DFT results

| compound | symmetry | case | theory | result | experiment |
|---|---|---|---|---|---|
| MgLa$_{2}$HfO$_{6}$ | R$\bar{3}$ | - | HSE06 | calculated smallest direct gap 6.453 eV; hole mass (harmonic mean over directions) 1.054 m_e | - |
| cinnabar (mercury sulfide) | P3$_{2}$21 | at 0.5 gigapascals | DD-r2SCANH | calculated band gap 2.54 eV | HgS (red HgS, P3121) at ambient pressure: band gap 2.1 eV |
| Ni$_{2}$AuSn$_{4}$ | R$\bar{3}$m | - | r²SCAN | lattice constant a 4.240 Å; lattice constant c 26.61 Å; density 9.487 g/cm³; mean distance to the nearest neighbour 2.640 Å | a = 4.226 Å (diffraction) |
| NbAu | P4/mmm | (001)-plane biaxial strain: +2% | HSE06 | calculated band gap 0.00 eV | - |
| calcium squarate (CaC$_{4}$O$_{4}$) | I4$_{1}$/amd | [100] axis strained uniaxially by -1.6% | GGA-PBEsol | energy relative to the unstrained cell 1.500 meV/atom; uniaxial stress, positive in tension -2.025 GPa | - |
| zinc silicate-V | - | (001) biaxial strain, ε$_{∥}$ = +3%, ε$_{⊥}$ = 0 | HSE06 | calculated smallest direct gap 4.027 eV; energy relative to the unstrained cell 22.11 meV/atom; mean in-plane stress, positive in tension 11.18 GPa | unstrained Zn2SiO4 (willemite, R-3): band gap 5.4 eV |
| Ti3InN | Pm-3m | +2.4% biaxial strain in the (111) plane | PBEsol+U | volume 14.8 Å³/atom | - |
| C8H5ClN4 | P-1 | -0.5% biaxial strain in the (001) plane | r²SCAN | hole mass (harmonic mean over directions) 2.010 m_e | - |
| Pr2O2S | P-3m1 | +1% biaxial strain in the (11-20) plane | MGGAC | largest spin moment on one atom 1.855 μB | - |
| Cd$_{4}$BeSTe$_{4}$ | R3m | - | HISS | volume 30.2 Å³/atom | - |
| AgCdAlTe$_{3}$ | Cm | (001)-plane biaxial strain: -0.8% | HSE06 | volume 32.1 Å³/atom | - |
| AsOFCl$_{2}$ | P2$_{1}$/c | lattice fixed to that of POFCl$_{2}$ | r2SCAN+D3(BJ) | mean distance to the nearest neighbour 1.828 Å; mean distance from the As site to its 2 nearest neighbours 1.662 Å | - |